Compound, Space group, Theory, Remark, Result, expt.
ThOS, #129, r²SCAN+rVV10, -, average volume per atom 18 Å^3/atom, "volume = 17.62 Å³/atom (100 K, diffraction)"
Ta4AlC3 MAX phase, -, DFT (PBE), -, modulus of elasticity in shear (isotropic) 151 GPa; E_iso 373 GPa; aggregate Poisson's ratio 0.236; elastic modulus C11 439 GPa; elastic modulus C12 151 GPa; elastic modulus C13 144 GPa, "shear modulus = 132 GPa, Young's modulus = 324 GPa (β, 413 MAX phase), Poisson's ratio = 0.23 (β)"
Ba3NiSb2O9, P63mc, HSE06+D3, in its own antiferromagnetic order, net magnetization 0.0 Bohr magnetons per atom, -
spinel ZnCr2Se4, -, optB86b-vdW, -, ΔEf -0.6 eV atom⁻¹, -
CrB-type NiB, -, HSEsol, -, ΔEf -0.3 eV atom⁻¹, "formation enthalpy = -46.4 kJ/mol (orthorhombic, 298 K)"
bcc Na, -, B3LYP, -, average volume per atom 37 Å^3/atom, "volume = 39.49 Å³/atom (293 K, diffraction)"
EuMg2Sb2, #164, B3LYP, -, average volume per atom 31 Å^3/atom, volume = 29.49 Å³/atom (diffraction)
BiCdO2Cl, #11, DFT (PBE), -, average volume per atom 21 Å^3/atom, "volume = 18.65 Å³/atom (293 K, diffraction)"
calcite-type CoCO3, -, optB88-vdW, -, elastic modulus C33 154 GPa; elastic modulus C44 50.4 GPa; elastic modulus C66 65.5 GPa, -
huanzalaite (MgWO4), -, BLYP, -, ΔEf -2.6 eV atom⁻¹, formation enthalpy = -345.2 kcal/mol (298 K)
CaTa2O6, Pnma, revPBE+D3, -, static relative permittivity 43, "CaTa2O6 (phase not stated): static permittivity = 21.2 (ceramic, microwave frequency)"
aragonite-type SrCO3, -, "PET-MAD, Reuss's bound at 300 K, on a structure that the potential relaxed and DFT didn't", -, bulk modulus B 59 GPa, bulk modulus = 64 GPa (Brillouin scattering)
Be3Al2Si6O18, P6/mcc, DFT-LDA, -, ΔEf -3.2 eV atom⁻¹, "formation enthalpy = -9007 kJ/mol (beryl, 298 K)"
pyrite-type ZnS2, -, r²SCAN+D3, -, unit-cell edge length a 5.912 Å, "a = 5.954 Å (pyrite, synthesized under high pressure)"
B1 AgF, -, AM05, -, average volume per atom 15 Å^3/atom, volume = 14.89 Å³/atom (diffraction)
sanmartinite (ZnWO4), -, "HSE06, corrected for spin-orbit coupling", -, computed direct gap Eg^dir 4.55 eV, -